DFT results

Cd₃Ni₂ [P3̄m1] / HSE06 / average volume per atom: 18 Å³ per atom
AuAgTe₂ [P3m1] / r²SCAN / average volume per atom: 30 Å³ per atom
Ruddlesden-Popper Fe₂Sr₃O₆ [I4/mmm] / PET-OMat-S (machine-learned potential) (remark: not the ground state) / average volume per atom: 14 Å³ per atom
Ga₂NAs [P3m1] / HISS / average volume per atom: 16 Å³ per atom
GeSiC₂ [R3m] / SOGGA11 / average volume per atom: 11 Å³ per atom
GaAlAu₄Mg₂Ca₂ [C222], -4.5% (010) biaxial strain / PET-OMat-S (machine-learned potential) / average volume per atom: 21 Å³ per atom
Al3W2Mo [P2/m] / r²SCAN+SOC / average volume per atom: 15 Å³ per atom
Sn7Si3 [R3m] / GFN1-xTB (tight binding) / average volume per atom: 30 Å³ per atom
CrSc₂N₃ [I4/mmm] / r²SCAN (remark: not the ground state) / average volume per atom: 11 Å³ per atom
Pb₃CdS₄ [Pm3̄m] / r²SCAN / average volume per atom: 25 Å³ per atom
Cr2GaC [C2/m] / r²SCAN / average volume per atom: 12 Å³ per atom
Hf₂SiN₄ [P3̄m1] / r²SCAN / average volume per atom: 13 Å³ per atom
Ba2SrZn [Cmm2] / HISS+SOC / average volume per atom: 49 Å³ per atom
HfZrRu2P2 [P-4m2] / r²SCAN / average volume per atom: 18 Å³ per atom
Rh₂TiHf₃ [P4mm] / r²SCAN / average volume per atom: 18 Å³ per atom
silicon monophosphide (SiP) [R3̄m], at 1.5 GPa / LDA / average volume per atom: 19 Å³ per atom [experiment: SiP (Cmc21) at ambient pressure: volume = 20.64 Å³/atom (293 K, diffraction)]